Computed values

| crystal | space group | system | experimental value | method | remark | result |
|---|---|---|---|---|---|---|
| monoclinic CsHF | C2/m, monoclinic | -1.5% [100] uniaxial strain | - | r²SCAN | - | lowest optical-branch frequency at the BZ center (negative for an imaginary mode) 33.36 1/cm; mean electronic dielectric constant ε∞ 2.073; static refractive index n(0) averaged over directions 1.440 |
| SrN3I | P21/m | - | - | r2SCAN+D3(BJ) | - | lowest optical-branch frequency at the BZ center (negative for an imaginary mode) 54.01 1/cm; mean electronic dielectric constant ε∞ 3.583; static refractive index n(0) averaged over directions 1.893 |
| cubic V₇Cu | Im3̄m, cubic | - | - | r²SCAN | - | electrical resistivity at 300 K 56.4 μΩ-cm |
| trigonal ordered MoS₀.₂₅Te₁.₇₅ | P3m1, trigonal | -1% [0001] uniaxial strain | - | r2SCAN+rVV10 | - | lowest optical-branch frequency at the BZ center (negative for an imaginary mode) 17.12 1/cm |
| monoclinic ordered InTe₀.₅Se₀.₅ | Cm, monoclinic | - | - | vdW-DF-C09 | - | mean atomic volume 32.6 Å³/atom |
| monoclinic AlBN₂ | Cm, monoclinic | - | - | rev-vdW-DF2 | - | mean atomic volume 9.1 Å³/atom |
| tetragonal WSi | P4/nmm, tetragonal | - | - | vdW-DF3-opt2 | - | lowest optical-branch frequency at the BZ center (negative for an imaginary mode) 167.0 1/cm |
| rhombohedral KIrS₂ | R3m, rhombohedral | -1.5% [0001] uniaxial strain | - | PBEsol | - | mean atomic volume 19.5 Å³/atom |
| rhombohedral LaPdNiZn | R3m, rhombohedral | - | - | vdW-DF3-opt1 | - | mean atomic volume 18.8 Å³/atom |
| Ir3PtGe4 | P4/mmm | - | - | PBEsol | - | electronic density of states near the Fermi level (within about 0.2 eV) 0.664 states/eV per atom |
| B8 aluminum arsenide | - | -2.4% (0001) biaxial strain | - | HSE06 | doubtful | E_strain 11.77 meV atom⁻¹ |
| orthorhombic MgPtO₃ | Cmcm, orthorhombic | - | - | r²SCAN | - | mean atomic volume 10.1 Å³/atom |
| Nb3V | Cmcm | - | - | vdW-DF-C09 | - | electronic density of states near the Fermi level (within about 0.2 eV) 1.464 states/eV per atom |
| tetragonal Al₃Si₂N₃O₄ | I4̄m2, tetragonal | - | - | PBEsol | - | mean atomic volume 8.9 Å³/atom |
| orthorhombic InPS₃ | Cmc2₁, orthorhombic | - | - | HSE06+D3(BJ) | - | heat of formation -0.44 eV atom⁻¹ |
| monoclinic Sr₂PbS₄ | P2₁/m, monoclinic | keeping the Sr₂GeS₄ lattice | - | r²SCAN | - | lowest optical-branch frequency at the BZ center (negative for an imaginary mode) -80.82 1/cm |
| orthorhombic InAl₄SbAs₄ | Imm2, orthorhombic | +1% (001) biaxial strain | - | r2SCAN+D3(BJ)-ATM | - | mean electronic dielectric constant ε∞ 9.414; static refractive index n(0) averaged over directions 3.068 |
| rhombohedral Zn₆HgS₆Se | R3m, rhombohedral | - | - | PBEsol | - | electron effective mass m* 0.14 m_0 |
| rhombohedral BaBi₂S₄ | R3̄m, rhombohedral | - | - | rVV10 | - | heat of formation -0.97 eV atom⁻¹ |
| trigonal Hf₃SSe₄Te | P3m1, trigonal | +0.5% [112̄0] uniaxial strain | - | r2SCAN+D3(BJ) | - | mean atomic volume 25.7 Å³/atom |
| monoclinic SbAsSSe₂ | C2/m, monoclinic | - | - | r2SCAN+rVV10+SOC | - | mean atomic volume 24.4 Å³/atom |
| blue gold (AuIn₂) | - | - | volume = 22.91 Å³/atom (diffraction) | revTPSS | - | mean atomic volume 23.3 Å³/atom |
| tetragonal ordered Cd₀.₅Zn₀.₅Au | P4/mmm, tetragonal | - | - | WC | doubtful: it relaxed to a cell whose proportions differ from the given one's by over 8% | mean atomic volume 17.0 Å³/atom |
| Mo3VSi4 | Pmmm | - | - | PBEsol | - | mean atomic volume 13.7 Å³/atom |
| triclinic MgZnCdS₃ | P1, triclinic | - | - | PBEsol | - | static dielectric constant 8.4 |
| MoN2 | P63/mmc | at 5 GPa | - | PET-OMat-S (machine-learned potential) | - | mean atomic volume 9.4 Å³/atom |
| monoclinic Ti₅Al₂ | C2/m, monoclinic | at 6 GPa | - | PET-OMAD-S (machine-learned potential) | without LO-TO splitting | highest optical phonon frequency at Γ 345 1/cm |
| D022-MgAl₃ | - | - | - | r²SCAN | - | mean atomic volume 17.3 Å³/atom |
| antiperovskite Sr₃SnO | Pm3̄m, cubic | - | - | MACE-MPA-0+D3(BJ) (machine-learned potential) | - | mean atomic volume 26.5 Å³/atom |
| tetragonal SrMn₂Sb₂ | I4/mmm, tetragonal | at 0.5 GPa | - | PBEsol+DMFT | - | largest paramagnetic-state d-shell local moment at long times 4.642 Bohr magnetons; largest equal-time local magnetic moment of any d shell 4.683 Bohr magnetons |
| Cs2AcLaTeS3 | Pm | - | - | PBEsol | - | vt (polycrystal) 1.892 km s⁻¹; Debye characteristic temperature from elastic data 191.3 K |
| tetragonal GdY₅Ag₄Al₂ | I4/mmm, tetragonal | - | - | HSE06 | - | electronic density of states near the Fermi level (within about 0.4 eV) 0.505 states/eV per atom; spin polarisation near the Fermi level 8.99 %; largest local magnetic moment (spin contribution) 7.229 Bohr magnetons; mixing enthalpy with respect to P4/mmm Y₃Ag₂Al and P4/mmm Gd₃Ag₂Al 1.143 meV atom⁻¹ |